Computed values

Q: What does DFT (PBE) give for hexagonal RhBaO$_{3}$ in #194?
A: The maximum on-site magnetic moment is 0.09 Bohr magnetons, the magnetic polarization J is 0.00 T, the unsigned degree of spin polarisation at E$_{F}$ is 0.0 % and the E(lowest non-FM order) − E(FM) is -2.9 meV per magnetic atom.

Q: What does r2SCAN meta-GGA give for cubic AlCo$_{3}$Fe$_{4}$ in #229?
A: The maximum on-site magnetic moment is 2.94 Bohr magnetons, the magnetic polarization J is 2.09 T, the unsigned degree of spin polarisation at E$_{F}$ is 71 % and the E(lowest non-FM order) − E(FM) is 158 meV per magnetic atom.

Q: What does r2SCAN+U give for cubic Fe$_{4}$MnCoO$_{8}$ in #216?
A: The maximum on-site magnetic moment is 3.99 Bohr magnetons, the magnetic polarization J is 0.91 T and the E(lowest non-FM order) − E(FM) is -136 meV per magnetic atom.
When Co0.5Mn0.5Fe2O4 (Fd-3m) is measured, the saturation moment per atom is 0.53 μB (nanostructure, 4.2 K, VSM to 12 T).

Task: estimate the r2SCAN meta-GGA result for trigonal CoMnSb$_{2}$ in #164.
Answer: maximum on-site magnetic moment 3.80 Bohr magnetons, magnetic polarization J 0.67 T, unsigned degree of spin polarisation at E$_{F}$ 41 % and E(lowest non-FM order) − E(FM) 51 meV per magnetic atom

Q: What does r2SCAN+rVV10 give for orthorhombic ZnGdRbSe$_{3}$ in #63?
A: The maximum on-site magnetic moment is 6.98 Bohr magnetons, the magnetic polarization J is 0.00 T and the E(lowest non-FM order) − E(FM) is -2 meV per magnetic atom.

Task: estimate the r2SCAN meta-GGA result for hexagonal MnHfSb in #194.
Answer: maximum on-site magnetic moment 3.60 Bohr magnetons, magnetic polarization J 0.62 T, unsigned degree of spin polarisation at E$_{F}$ 52 % and E(lowest non-FM order) − E(FM) 23 meV per magnetic atom

Task: estimate the r2SCAN meta-GGA result for rhombohedral RhLiF$_{6}$ in #148.
Answer: maximum on-site magnetic moment 0.99 Bohr magnetons and magnetic polarization J 0.00 T

Task: estimate the r2SCAN meta-GGA result for rhombohedral Eu$_{2}$BN$_{2}$Cl in #166 (remark: the magnetic order is undecided).
Answer: maximum on-site magnetic moment 6.69 Bohr magnetons, magnetic polarization J 1.38 T, unsigned degree of spin polarisation at E$_{F}$ 100 % and E(lowest non-FM order) − E(FM) 0.0 meV per magnetic atom

Task: estimate the r2SCAN meta-GGA result for rhombohedral MnCdS$_{2}$ in #160.
Answer: maximum on-site magnetic moment 4.20 Bohr magnetons, magnetic polarization J 0.00 T and E(lowest non-FM order) − E(FM) -82 meV per magnetic atom

Q: What does r2SCAN+U+rVV10 give for orthorhombic Mn$_{2}$Li$_{11}$Cl$_{15}$ in #71?
A: The maximum on-site magnetic moment is 4.38 Bohr magnetons, the magnetic polarization J is 0.00 T and the E(lowest non-FM order) − E(FM) is -18.9 meV per magnetic atom.

Task: estimate the r2SCAN meta-GGA result for tetragonal Ni$_{2}$FeMn in #123.
Answer: maximum on-site magnetic moment 3.61 Bohr magnetons, magnetic polarization J 2.04 T, unsigned degree of spin polarisation at E$_{F}$ 51 % and E(lowest non-FM order) − E(FM) 71 meV per magnetic atom

Task: estimate the r2SCAN meta-GGA result for Ba2YMoO6 in Fm-3m.
Answer: maximum on-site magnetic moment 0.52 Bohr magnetons, magnetic polarization J 0.08 T, unsigned degree of spin polarisation at E$_{F}$ 100 % and E(lowest non-FM order) − E(FM) 20 meV per magnetic atom